DFT results

At the DFT-HSE06 level, K2In2IBr5 (P1) shows an elastic-constant Debye temperature TD of 113.4 K.
According to DFT-r2SCAN, TiAl3Cu12 (Fmm2) (-0.5% [100] uniaxial strain) has a d_max from Cu to its first coordination shell of 2.658 Å and an average lateral strain of 0.123 %.
According to vdW-DF-C09, Sr2CPNIBr (Pm) (on the lattice of Ba2CPNIBr) has a theoretical direct band gap of 2.857 eV.
According to PET-MAD-S 1.6 (machine-learned potential), CaAuGe2 (Cmcm) (remark: without LO-TO splitting) has a highest-frequency Γ mode without LO–TO splitting of 244 cm^-1.
At the DFT-PBEsol level, PtCd15 (P-6m2) shows a V/N of 19.8 Å3/atom.
At the DFT-HSE06 level, Cs2RbFeF6 (I4/m) (spins antiparallel between neighbouring (001) planes) shows a net magnetization of 0.00 μB/atom.
According to DFT-r2SCAN, Nb2RuAg3 (P63/mmc) has a bulk modulus K of 163 GPa.
At the DFT-PBEsol level, 3R-CuInO2 (-1.5% [1-100] uniaxial strain) shows an a of 3.277 Å, a lattice constant c of 17.37 Å, a ρ_calc of 6.426 g/cc, an average distance from each atom to its closest neighbor of 1.912 Å and an average lateral strain of 0.398 %. In the lab, unstrained CuInO2 (3-layer polytype, R-3m) shows a = 3.29, c = 17.39 Å (powder).
At the DFT-HSE06 level, W5Al (C2/m) shows a V/N of 15.6 Å3/atom.
At the rSCAN level, Cr3Co (Pm-3n) (at the lattice parameters of Cr3Pd) shows a net magnetization of 0.71 μB/atom.
According to SevenNet-0 (machine-learned potential), Ni4Se (P-42_1c) has a highest Γ-point phonon frequency of the simulation cell of 290.5 cm^-1.
According to DFT-r2SCAN, Ta3Nb2Al6 (Cmmm) has a mean density of states in a window of roughly ±0.4 eV centred on EF of 0.495 states/eV per atom.
At the DFT-HSE06 level, NaZnF3 (R3c) (remark: doubtful) shows a directionally averaged hole effective mass (harmonic mean) of 1.538 m₀.
According to PBEsol+DMFT, HfMoS2Te2 (P3m1) has a largest paramagnetic-state d-shell local moment at long times of 0.314 μB, a maximum equal-time d-shell moment of 1.904 μB and a mass enhancement factor of 1.157.
At the SOGGA level, octafluoronaphthalene (C10F8) (remark: doubtful: it includes the strain energy of another functional's geometry) shows an E_f of -0.74 eV atom⁻¹.
According to DFT-PBEsol, Sr2SnTiO6 (P4/mmm) has a ρ_calc of 5.752 g/cc, an average distance from each atom to its closest neighbor of 2.123 Å, an a of 3.989 Å, a lattice constant c of 7.943 Å and a mean Sn-site bond distance (CN = 6) of 2.015 Å.
According to DFT-PBEsol, SrFeBi2O6 (R3) (magnetic configuration: parallel) has a largest on-site spin moment of 3.739 μB.
According to WC, Sc2ZrO (P6_3/mmc) has a theoretical electronic band gap of 0.00 eV.
According to HISS, CoAl8 (I4/mmm) has a theoretical electronic band gap of 0.00 eV.
At the MN15-L level, Ac4SiGeI4 (P2/m) shows a theoretical electronic band gap of 0.45 eV.
According to SevenNet-0 (machine-learned potential), Pb2NaCuS2F2 (P-4m2) has an E_f of -1.15 eV atom⁻¹.
According to WC, MnFe2Al3 (Cmmm) (at p = 6 GPa) has a mean density of states in a window of roughly ±0.2 eV centred on EF of 0.926 states/eV per atom, a spin polarisation near the Fermi level of -68.38 % and a largest on-site spin moment of 2.031 μB.
According to r²SCAN+D3(BJ), In5Ga3Te4Se4 (P3m1) (at p = 4 GPa) has a theoretical direct band gap of 0.476 eV.
At the DFT (LDA) level, MgV2O2F8 (C2/m) (at 1 GPa) shows a V/N of 12.5 Å3/atom.
According to PET-MAD-S 1.6 (machine-learned potential), Na2ZnSnS4 (I-42m) has a V/N of 24.8 Å3/atom.
At the r²SCAN+D3(BJ) level, PdO2F5 (P1) shows an extinction coefficient k at 589 nm of 0.730, an index of refraction n for 193 nm light of 0.325 and an extinction coefficient k at 193 nm of 1.584.
At the optB88-vdW level, W2MoReSe8 (Imm2) shows a mean density of states in a window of roughly ±0.4 eV centred on EF of 0.233 states/eV per atom.
At the DFT-PBEsol level, CrAl3 (I4/mmm) (remark: not the ground state) shows a net magnetization of 0.51 μB/atom.
According to DFT-r2SCAN, Rb3ReO4 (Imm2) has an absorption edge at α = 10 μm⁻¹ of 3.341 eV, a R at 589 nm of 12.79 %, an index of refraction n for 589 nm light of 2.113, an extinction coefficient k at 589 nm of 0.025, an index of refraction n for 193 nm light of 1.287 and an extinction coefficient k at 193 nm of 0.693.
At the DFT-PBEsol level, Ir2CdGa (Fm-3m) shows an elastic stiffness coefficient c44 of 75.84 GPa, a νH of 0.364, a longitudinal acoustic velocity (polycrystalline average) of 4.458 km s⁻¹, a transverse sound velocity vt of the polycrystalline aggregate of 2.058 km s⁻¹ and an elastic-constant Debye temperature TD of 280.3 K.
At the DFT-PBEsol level, β-Li3PO4 (-2% [100] uniaxial strain) shows an E_strained − E_unstrained of 1.424 meV per atom and a uniaxial stress σ (positive in tension) of -2.084 GPa.
At the r²SCAN+D3(BJ) level, HfPt2Se6 (C2/m) shows a directionally averaged hole effective mass (harmonic mean) of 0.648 m₀.